r2SCAN gives Ta2S5 [C2/c] a theoretical bandgap energy of 0.63 eV.
r2SCAN predicts that TiNb2Ni3 [P4/mmm] has a theoretical bandgap energy of 0.00 eV.
r2SCAN gives GaAl2N3 [P-3m1] (remark: without LO-TO splitting) a highest phonon wavenumber at q = 0 (without LO–TO splitting) of 793 cm^-1.
r2SCAN gives Zn6STe5 [C222] a mean atomic volume of 26.9 Å^3/atom.
r²SCAN+SOC predicts that MgO [P6_3mc] has a mean atomic volume of 11.9 Å^3/atom. Measurements on MgO (Fm-3m) find a volume of 9.44 Å³/atom (diffraction).
MS-B86bl predicts that ScCu4Al [F-43m] has an electronic DOS in a window of about ±0.2 eV centered on the Fermi energy of 0.161 states/eV per atom.
r2SCAN gives Fe3Co4Ga [P4/mmm] a mean atomic volume of 11.5 Å^3/atom.
r2SCAN predicts that BaAu2SiTe4 [I222] has a formation enthalpy of -0.62 eV/atom.
r²SCAN-L gives ZrTa3Cr8 [P-4m2] a formation enthalpy of -0.05 eV/atom.
r2SCAN predicts that Mg2HgZnS4 [P3m1] has an ε(0) of 9.4.
LDA gives Sr2GeO4 [Ama2] (-3% equibiaxial strain in (010), other strain components zero) a theoretical direct gap E_g,dir of 3.258 eV.
PBEsol gives MgAgInSi [Cm] a lowest zone-center optical phonon frequency (negative if imaginary) of 81.23 cm^-1.
PBEsol predicts that GaAl3AsP2Sb [Cm] has a bulk elastic modulus of 72 GPa.
PBEsol gives NbAs [P4/nmm] a theoretical bandgap energy of 0.00 eV. In the lab, NbAs (I41md) shows a band gap of 0 eV (a metal, no gap).
HSE06 gives Cu2In3 [P-3m1] (in the unit cell of Ni2In3) (remark: without LO-TO splitting) a highest phonon wavenumber at q = 0 (without LO–TO splitting) of 208 cm^-1.
r2SCAN predicts that TiNbCo10 [C2/m] (remark: doubtful) has a mean atomic volume of 11.6 Å^3/atom.
PET-MAD-S 1.6 (machine-learned potential) gives Ta2W4Nb [R-3m] a G_VRH of 81.06 GPa, an isotropic Young's modulus in the Voigt–Reuss–Hill (VRH) scheme of 212.5 GPa, an elastic constant C11 of 298.8 GPa, an elastic constant C12 of 136.9 GPa, an elastic constant C13 of 126.4 GPa and an elastic constant C33 of 306.7 GPa.
PET-OMAD-S (machine-learned potential) gives YNbO4 [P2/c] a Debye temperature (elastic) of 500.1 K.
PBEsol predicts that Ca2BiIO6 [R3] has a bulk elastic modulus of 77 GPa.
PET-MAD-S 1.6 (machine-learned potential) predicts that CdLa3O [Pm-3m] (+1% uniaxial strain parallel to [110]) has a mean atomic volume of 25.7 Å^3/atom.
SevenNet-0 (machine-learned potential) gives Hf2Mo2C3 [I4/mmm] an elastic constant C44 of 61.63 GPa, a Poisson's ratio ν_H in the Hill approximation of 0.331, an aggregate compressional wave velocity V_P of 5.580 km/s, an aggregate shear-wave velocity V_S of 2.806 km/s and a Debye temperature (elastic) of 402.2 K.
PBEsol gives Ba2Al3InO8 [P3] a highest zone-center phonon frequency of the computed cell of 949.2 cm^-1.
r2SCAN gives GaGe2Sb [I-42d] a formation enthalpy of -0.01 eV/atom.
PBEsol predicts that Ca3MgAg2 [P4/mmm] has a mean atomic volume of 26.2 Å^3/atom.
HSE12s gives WMo3S6Te2 [P3m1] a theoretical direct gap E_g,dir of 1.556 eV.
r2SCAN gives Mg2Y2HgAu3 [I4mm] a density of 10.09 g/cm³, a mean NN distance of 2.949 angstrom, a lattice constant a of 4.866 angstrom, a lattice parameter c of 14.15 angstrom and an average distance from the Hg site to its 9 nearest neighbors of 3.061 angstrom.
HSE06 gives IrPtCuAl [Pmmm] a lowest zone-center optical phonon frequency (negative if imaginary) of 85.39 cm^-1.
PBEsol predicts that Cu2GaAl [C2/m] has a mean atomic volume of 13.3 Å^3/atom.
HSE06 predicts that GeSiO4 [Cmmm] (under biaxial strain of +0.8% in the (010) plane) has a theoretical bandgap energy of 5.04 eV.
HSE06 predicts that CoHgC4N4Se3S [P1] (in the unit cell of CdHgC4N4Se3S) has a theoretical bandgap energy of 3.05 eV.
PET-OMat-S (machine-learned potential) gives HgZn5S4Se2 [P3m1] (remark: without LO-TO splitting) a highest phonon wavenumber at q = 0 (without LO–TO splitting) of 319 cm^-1.
r2SCAN gives ScZn2SbO6 [R3] a theoretical bandgap energy of 3.35 eV.